Calculated properties

At the PBE level, a neutral Nb-on-Hf antisite in HfZrNbN3 in Imm2 (30-atom cell) shows a D(E) averaged from about 0.4 eV below to about 0.4 eV above EF of 0.347 states/eV per atom.
At the PBEsol level, the (1 0 0) facet of orthorhombic MgSiN2 in Pna2_1 (10.6 Å thick film) shows an electron affinity (EA) of 2.63 eV.
According to PBEsol, a (010) film of NiTi (about 10 Å thick, with Pd for the outermost Ni) has a D(E) averaged from about 0.2 eV below to about 0.2 eV above EF of 1.293 states/eV per atom.
According to HSE03, Sb replacing S (site 1 of 4) in WMo3S8 in Pmm2 (sublattice concentration 1/16) (remark: doubtful) has a total spin moment ms of the cell of 0.500 μ_B and a maximum local spin moment of 0.084 μ_B.
At the LDA level, the (0001) surface of WCoAl in P3112 (10.7 Å film) shows a D(E) averaged from about 0.2 eV below to about 0.2 eV above EF of 0.632 states/eV per atom.
According to PET-OMat-S (machine-learned potential), Sb replacing Si (site 5 of 6) in HfZrTi2Si8 in Cm (sublattice concentration 1/16) has an energy of substitution of 1.55 eV.
At the PBEsol level, the (0 0 1) facet of cubic ZrN (20.5 Å thick film) shows a surface energy σ of 1.61 J/m².
In experiments on BaTeO4 (P21/c), the volume is 16.71 Å³/atom (295 K, diffraction). At the PBE level, BaTeO4 in I4_1/a shows a volume per atom of 17.7 Å³/atom.